Computed values

| Compound | Symmetry | System | Functional | Remark | Result | measured |
|---|---|---|---|---|---|---|
| (010)-oriented YSc2N3 surface | Immm, No. 71 | slab thickness = 9.3 Å | HSE03 | - | calculated minimum direct band gap 0.890 eV | - |
| (11-20)-oriented In2AlNP2 surface | P3m1, No. 156 | slab thickness = 7.7 Å | HSE | - | valence band maximum below the vacuum level 5.77 eV | - |
| (100)-oriented ordered Mg0.2Zn0.8O surface | I-4, No. 82 | slab thickness = 3.6 Å | r²SCAN | - | CBM depth below vacuum 4.74 eV | Mg0.2Zn0.8O (P63mc): electron affinity 3.7 eV (film, UPS and UV-vis Tauc gap) |
| RuNi2Si6 | Immm | - | GGA-PBE | without LO-TO splitting | top zone-centre optical mode 377 cm⁻¹ | - |
| Ta5NbN3 | Cm | - | PET-OMAD-S (machine-learned potential) | - | volume 13.1 Å³/atom | - |
| In2Ga2AsSb3 | P1, No. 1 | neutral In-on-Ga antisite (next to 1 As and 3 Sb), 32-atom supercell, referenced to the pure elements | r²SCAN | - | E_form 0.02 eV | - |
| CdMgZnO3 | P1 | - | MACE-MPA-0 (machine-learned potential) | - | shear modulus (VRH average) 30.40 GPa; Hill-averaged Young's modulus 82.75 GPa; max. Γ phonon freq. (computed cell) 528.0 cm⁻¹; excess enthalpy over a mechanical mixture of R3 CdZn2O3 and R3 CdMg2O3 -2.404 meV per atom; Voigt-Reuss-Hill Poisson ratio ν_VRH 0.361; polycrystalline longitudinal elastic wave velocity vl 5.271 km s⁻¹ | - |
| (110)-oriented KTlI2 surface | P4/mmm, No. 123 | slab thickness = 6.1 Å | GGA-PBE | - | CBM depth below vacuum 2.55 eV | - |
| BaSrBi | Imm2, No. 44 | - | GGA-PBEsol | doubtful | shear modulus (VRH average) 16.37 GPa; Hill-averaged Young's modulus 40.56 GPa; Voigt-Reuss-Hill Poisson ratio ν_VRH 0.239; polycrystalline longitudinal elastic wave velocity vl 2.845 km s⁻¹; transverse wave speed cT in a polycrystalline solid 1.666 km s⁻¹; elastic Debye temperature θD 159.8 K | - |
| GeSi2N4 | Cc, No. 9 | Sb substitutional on Si (site 2 of 2), 1 in every 8 substituted | GGA-PBEsol | - | unit cell dimension a 6.592 Å; cell length b 9.486 Å; unit-cell parameter c 5.774 Å; average distance from the impurity site to the 4 nearest atoms 2.101 Å; relative change in volume per atom 4.850 % | - |
| (001)-oriented rock-salt ScN surface | Fm-3m, No. 225 | slab thickness = 6.8 Å | GGA-PBEsol | doubtful: it includes the strain energy of another functional's geometry | surface energy per unit area 1.39 J m-2 | - |
| InAlO3 | R32 | N substituting for O (next to 2 Al and 2 In), 16.7% N | BLYP | - | calculated width of the largest electronic gap close to EF 1.403 eV; calculated ε(lowest unoccupied) − ε(highest occupied) 0.487 eV | - |
| (100)-oriented NbRuAl2 surface | I-4m2, No. 119 | slab thickness = 3.9 Å | GGA-PBEsol | - | mean distance to the closest neighbouring atom 2.558 Å; height difference between the highest and lowest nuclei in the film 2.840 Å; minimum interatomic distance 2.546 Å | - |
| VCo2Si6 | P-3m1, No. 164 | As substitutional on Si (next to 1 Co, 3 Si and 3 V), 1 in every 24 substituted | DFT-LDA | doubtful: it includes the strain energy of another functional's geometry | substitution energy 0.28 eV | - |
| ordered GaTe0.5Se0.5 | P6_3mc, No. 186 | 2D sheet, 2-layer-thick film | DFT-LDA | doubtful | CBM depth below vacuum 4.05 eV | - |
| Mo3WS4Se4 | R3m, No. 160 | 2D sheet, 1-layer | HSE | doubtful | valence band maximum below the vacuum level 5.59 eV | - |
| ZrTaC2 | R-3m, No. 166 | - | GGA-PBE | - | electronic density of states near the Fermi level (within about 0.2 eV) 0.279 states/eV per atom; Fermi velocity averaged over the Fermi surface 7.403 10⁵ m/s | - |
| (100)-oriented Fe4Co surface | C2/m, No. 12 | slab thickness = 10.4 Å | GGA-PBEsol | doubtful | electronic density of states near the Fermi level (within about 0.2 eV) 1.881 states/eV per atom | - |
| (11-20)-oriented ordered In0.5Ga0.5Sb surface | P3m1, No. 156 | slab thickness = 4.5 Å | GGA-PBEsol | - | calculated energy gap 1.25 eV | bulk In0.5Ga0.5Sb (alloy, F-43m): band gap 0.43 eV |
| (001)-oriented ε-FeSi surface | P2_13, No. 198 | slab thickness = 6.7 Å | SCAN | doubtful | work function φ 4.65 eV | - |
| C54 TiSi2 | - | neutral N in an interstitial position, biaxially strained by -3% in the (010) plane, supercell of 36 atoms, silicon-rich | DFT-LDA | doubtful: it includes the strain energy of another functional's geometry | E_form 0.36 eV | - |
| (10-11)-oriented ilmenite-type NaNbO3 surface | - | slab thickness = 4.5 Å | GGA-PBE | - | surface energy per unit area 0.53 J m-2 | - |
| CuAl7 | Pmmm, No. 47 | neutral vacancy on the Al sublattice (site 1 of 4), supercell size: 32 atoms | GGA-PBEsol | - | mean outward relaxation of the nearest neighbours around the defect -0.065 Å; largest atomic shift in the host crystal 0.564 Å | - |
| Nb4C4N | Cm, No. 8 | - | PET-OMat-S (machine-learned potential) | - | shear modulus (VRH average) 146.6 GPa; Hill-averaged Young's modulus 361.5 GPa; max. Γ phonon freq. (computed cell) 679.7 cm⁻¹; excess enthalpy over a mechanical mixture of I4/m Nb4N5 and I4/m Nb4C5 -0.159 meV per atom; Voigt-Reuss-Hill Poisson ratio ν_VRH 0.233; polycrystalline longitudinal elastic wave velocity vl 8.001 km s⁻¹ | - |
| In3Al3P2Sb4 | P3m1, No. 156 | neutral vacancy on the In sublattice (next to 4 Sb), supercell size: 36 atoms | GGA-PBE | - | mean outward relaxation of the nearest neighbours around the defect -0.503 Å; largest atomic shift in the host crystal 0.525 Å | - |
| Ga2Al4PAs5 | P3m1, No. 156 | neutral Ga-on-As antisite (site 4 of 5), supercell size: 36 atoms | GGA-PBE | doubtful | total magnetic moment per cell 0.000 Bohr magnetons; largest on-site spin moment 0.000 Bohr magnetons | - |
| BaB6 | Pm-3m, No. 221 | - | TPSS | - | calculated ε(lowest unoccupied) − ε(highest occupied) 0.080 eV | - |
| (100)-oriented rutile HfO2 surface | - | slab thickness = 12.1 Å | HSE06@PBE | - | calculated minimum direct band gap 5.846 eV | bulk HfO2 (phase not stated): smallest direct gap 5.9 eV |
| rutile-type ZrO2 | P42/mnm | (100) surface, 9.8 Å film | rigid-ion Morse (force field) | - | surface energy per unit area 2.51 J m-2 | ZrO2 (monoclinic, P21/c): mean surface energy 2.9 J/m² (surface enthalpy, hydrated surface, averaged over facets, calorimetry on nanoparticles) |
| NiTi2 | Fm-3m, No. 225 | neutral Ti-on-Ni antisite, supercell size: 24 atoms | GGA-PBEsol | - | electronic density of states near the Fermi level (within about 0.4 eV) 1.561 states/eV per atom | - |
| SrPdPt4 | P-6m2, No. 187 | - | r²SCAN+rVV10 | doubtful: it includes the strain energy of another functional's geometry | excess enthalpy over a mechanical mixture of P6/mmm SrPt5 and P6/mmm SrPd5 -34.86 meV per atom | - |
| Sn2GeSi21 | Cm, No. 8 | - | PET-OMat-S (machine-learned potential) | - | shear modulus (VRH average) 53.11 GPa; Hill-averaged Young's modulus 130.1 GPa; max. Γ phonon freq. (computed cell) 483.3 cm⁻¹; excess enthalpy over a mechanical mixture of Cm SnSi7 and Cm GeSi7 -1.830 meV per atom | - |